Computed values

According to DFT (PBE), LaPd2Ge2 (I4/mmm) (at 4 GPa) (remark: without LO-TO splitting) has a maximum zone-center phonon frequency (no LO-TO splitting) of 235 1/cm. At the SevenNet-0 (machine-learned potential) level, vanadium titanium oxide (VTi$_{3}$O$_{8}$) (No. 21) (remark: without LO-TO splitting) shows a maximum zone-center phonon frequency (no LO-TO splitting) of 753 1/cm. According to PET-OMat-S (machine-learned potential), tantalum titanium silicide (TaTi$_{3}$Si$_{4}$) (No. 47) (remark: without LO-TO splitting) has a maximum zone-center phonon frequency (no LO-TO splitting) of 381 1/cm. According to DFT (PBEsol), AgAuSn$_{8}$ intermetallic (No. 21) (remark: without LO-TO splitting) has a maximum zone-center phonon frequency (no LO-TO splitting) of 148 1/cm. At the r2SCAN+D3(BJ) level, molybdenum tin silicide (MoSnSi) (No. 153) (-2% biaxial strain in the (0001) plane) (remark: without LO-TO splitting) shows a maximum zone-center phonon frequency (no LO-TO splitting) of 349 1/cm. At the DFT (PBE) level, trigonal BaSi2 (P-3m1) (remark: without LO-TO splitting) shows a maximum zone-center phonon frequency (no LO-TO splitting) of 390 1/cm. In the lab, BaSi2 (orthorhombic, Pnma) shows a highest zone-centre phonon of 486 cm⁻¹ (film, Raman microscopy). According to SevenNet-0+D3(BJ) (machine-learned potential), Al$_{4}$Se$_{3}$S (No. 156) (remark: without LO-TO splitting) has a maximum zone-center phonon frequency (no LO-TO splitting) of 493 1/cm. According to DFT (PBEsol), InAlNSb (No. 156) (remark: without LO-TO splitting) has a maximum zone-center phonon frequency (no LO-TO splitting) of 661 1/cm. At the DFT (PBEsol) level, Na2LuAgI6 (Fm-3m) (remark: without LO-TO splitting) shows a maximum zone-center phonon frequency (no LO-TO splitting) of 147 1/cm. According to SevenNet-l3i5 (machine-learned potential), Ti$_{2}$TaAl$_{3}$ intermetallic (No. 123) (remark: without LO-TO splitting) has a maximum zone-center phonon frequency (no LO-TO splitting) of 305 1/cm. According to DFT (PBEsol), FePd3 (Pmmm) (remark: without LO-TO splitting) has a maximum zone-center phonon frequency (no LO-TO splitting) of 224 1/cm. According to DFT (PBEsol), lithium lead oxide (Li$_{8}$PbO$_{6}$) (No. 148) (+2.25% shear strain between [1-100] and [0001]) (remark: without LO-TO splitting) has a maximum zone-center phonon frequency (no LO-TO splitting) of 618 1/cm.